CeSI (Pbca): theory against experiment

### Density
| source | value | notes |
|---|---|---|
| r2SCAN+rVV10 | 5.36 g/cm³ | calculated |
| PBEsol | 5.724 g/cm³ | calculated |
| experiment | 5.35 g/cm³ | α, 273 K, direct density measurement |
| experiment | 5.31 g/cm³ | α, X-ray density |

### Volume
| source | value | notes |
|---|---|---|
| PBEsol | 28.92 Å³/atom | calculated |
| r2SCAN+rVV10 | 30.91 Å³/atom | calculated |
| experiment | 30.90 Å³/atom | diffraction |